DFT-LDA predicts that CrNi$_{4}$ (space group No. 87) (compare: elements) has a volume in LDA of 10.09 Å³ per atom, a formation energy in LDA of -0.046 eV per atom and a largest moment on an atom in LDA of 0.00 μB.

DFT-LDA gives Mg$_{3}$PtAg$_{2}$ (space group No. 164) (compare: mixture) a volume in LDA of 16.16 Å³ per atom and a formation energy in LDA of -0.477 eV per atom.

DFT-LDA gives magnesium nitride chloride (Mg$_{2}$NCl) (space group No. 166) (compare: mixture) a volume in LDA of 13.35 Å³ per atom and a formation energy in LDA of -1.435 eV per atom.

DFT-LDA predicts that CeYRh$_{4}$ (space group No. 216) (compare: mixture) has a volume in LDA of 16.87 Å³ per atom and a formation energy in LDA of -0.686 eV per atom.

DFT-LDA predicts that TiCo5 (space group Cmmm) (compare: mixture) has a volume in LDA of 10.51 Å³ per atom, a formation energy in LDA of -0.198 eV per atom and a largest moment on an atom in LDA of 1.19 μB.

DFT-LDA gives KPaO$_{3}$ (space group No. 221) (compare: elements) a volume in LDA of 15.96 Å³ per atom and a formation energy in LDA of -3.395 eV per atom.

DFT-LDA predicts that Y$_{2}$Rh$_{2}$Au (space group No. 65) (compare: elements) has a volume in LDA of 19.68 Å³ per atom and a formation energy in LDA of -0.741 eV per atom.

DFT-LDA predicts that Ac3SnI3 (space group I4132) (compare: elements) has a volume in LDA of 39.97 Å³ per atom and a formation energy in LDA of -1.175 eV per atom.

DFT-LDA gives YGa$_{2}$ (space group No. 191) (compare: elements) a volume in LDA of 19.52 Å³ per atom and a formation energy in LDA of -0.749 eV per atom. As measured, it has a volume of 21.05 Å³/atom (diffraction) and a formation enthalpy of -204.3 kJ/mol (powder, high-temperature direct synthesis calorimetry).

DFT-LDA gives zirconium carbosulfide MAX phase (compare: mixture) a volume in LDA of 14.75 Å³ per atom and a formation energy in LDA of -1.526 eV per atom. Experiment gives Zr2CS (P63/mmc) a volume of 15.12 Å³/atom (diffraction).

DFT-LDA gives Mg$_{2}$SiSe$_{4}$ (space group No. 62) (compare: mixture) a volume in LDA of 22.33 Å³ per atom and a formation energy in LDA of -0.930 eV per atom.

DFT-LDA predicts that VPt$_{8}$ (space group No. 139) (compare: elements) has a volume in LDA of 14.44 Å³ per atom, a formation energy in LDA of -0.288 eV per atom and a largest moment on an atom in LDA of 0.00 μB.

DFT-LDA gives K$_{5}$Te$_{3}$ (space group No. 87) (compare: mixture) a volume in LDA of 34.15 Å³ per atom and a formation energy in LDA of -1.011 eV per atom. When it is measured, the volume is 38.71 Å³/atom (diffraction).

DFT-LDA predicts that Ti$_{3}$S (space group No. 63) (compare: mixture) has a volume in LDA of 14.13 Å³ per atom and a formation energy in LDA of -0.987 eV per atom.

DFT-LDA predicts that schreibersite (triiron phosphide) (compare: elements) has a volume in LDA of 10.25 Å³ per atom, a formation energy in LDA of -0.366 eV per atom and a largest moment on an atom in LDA of 1.79 μB. When it is measured, the formation enthalpy is -164 kJ/mol (tetragonal, 298 K).

DFT-LDA gives Th$_{2}$GeN$_{2}$ (space group No. 139) (compare: mixture) a volume in LDA of 20.17 Å³ per atom, a formation energy in LDA of -1.424 eV per atom and a largest moment on an atom in LDA of 0.00 μB.

DFT-LDA predicts that L12 Ni$_{3}$In (compare: mixture) has a volume in LDA of 12.06 Å³ per atom, a formation energy in LDA of -0.080 eV per atom and a largest moment on an atom in LDA of 0.19 μB. When Ni3In (P63/mmc) is measured, the formation enthalpy is -47.1 kJ/mol, or -0.122 eV per atom (at 298 K).

DFT-LDA predicts that Ni3In2Se2 (space group R-3m) (compare: mixture) has a volume in LDA of 16.04 Å³ per atom, a formation energy in LDA of -0.365 eV per atom and a largest moment on an atom in LDA of 0.00 μB.